Simulation summary

[PET-OMat-S (machine-learned potential)] rhombohedral titanium niobium molybdenum carbide Ti2NbMoC4 (R3m, #160): elastic constant C44 = 189.0 GPa, Poisson's ratio (Hill average) = 0.248, longitudinal speed of sound in a polycrystal = 8.795 km/s, transverse speed of sound in a polycrystal = 5.090 km/s, elastic Debye temperature = 766.8 K
[PET-OMAD-S (machine-learned potential)] WRe3B8 (Imm2), +2.4% biaxial strain in the (001) plane: energy relative to the unstrained cell = 24.69 meV/atom, mean in-plane stress, positive in tension = 17.48 GPa
[PBE] TiSiC2 (R3m), -2% uniaxial strain along [0001]: lowest optical phonon at the zone centre (negative if imaginary) = 173.4 cm⁻¹
[PBEsol] monoclinic Zn2Be2STe3 (Cm, #8), (001)-plane biaxial strain: +2%: lattice constant a = 13.37 Å, lattice constant b = 4.093 Å, lattice constant c = 6.886 Å, density = 5.053 g/cm³, mean distance to the nearest neighbour = 2.349 Å, shortest distance from Be to its first shell of neighbours = 2.131 Å
[PBEsol] MnP-type palladium monosilicide (Pnma, #62): density of states within about 0.4 eV of the Fermi level = 0.275 states/eV per atom
[PBE] hexagonal MnTe (manganese telluride) (P6_3/mmc, #194), [0001]–[1-100] shear strain: +2.25%: mean Fermi velocity = 3.366 10⁵ m/s, largest spin moment on one atom = 3.670 μB [measured: unstrained MnTe (NiAs type, P63/mmc): ordered moment 5 μB (for Mn)]
[HSE06@PBE] monoclinic ordered Mg0.5Zn0.5S (Cm, #8), (001)-plane biaxial strain: -1.2%: calculated band gap = 3.97 eV
[PBEsol] tetragonal Tl2FBr (P4/mmm, #123): elastic constant C13 = 10.79 GPa, elastic constant C33 = 50.20 GPa, elastic constant C44 = 2.88 GPa
[SevenNet-l3i5 (machine-learned potential)] tetragonal ZrHfGe2O8 (I-4m2, #119) (remark: without LO-TO splitting): highest zone-center phonon = 856 cm-1
[HSE06] enargite Cu3AsS4, (001)-plane biaxial strain: +0.5%: calculated band gap = 0.66 eV [measured: unstrained Cu3AsS4 (Pmn21): band gap 1.24 eV]
[PBE+D3(BJ)] tetragonal ordered Na0.5Li0.5H (P4/mmm, #123): lowest optical phonon at the zone centre (negative if imaginary) = 132.6 cm⁻¹
[PBE] orthorhombic Ba-Mg-Hf-Bi compound Ba3Mg2Hf3Bi10 (Amm2, #38): density of states within about 0.4 eV of the Fermi level = 0.615 states/eV per atom
[PBEsol] ferroelectric orthorhombic hafnia, uniaxial strain ∥ [100]: -1%: hole mass (harmonic mean over directions) = 1.843 m_e, energy relative to the unstrained cell = 1.112 meV/atom, uniaxial stress, positive in tension = -3.303 GPa
[PBEsol] SrCaF4 (Imma): energy relative to the R-3m order = 0.521 meV/atom
[GLLB-SC] orthorhombic ordered Hf0.75Ti0.25O2 (Immm, #71), uniaxial strain ∥ [100]: +3%: calculated smallest direct gap = 4.710 eV
[PBE] tetragonal ordered Hf0.75Zr0.25O2 (P-4m2, #115): volume = 11.4 Å³/atom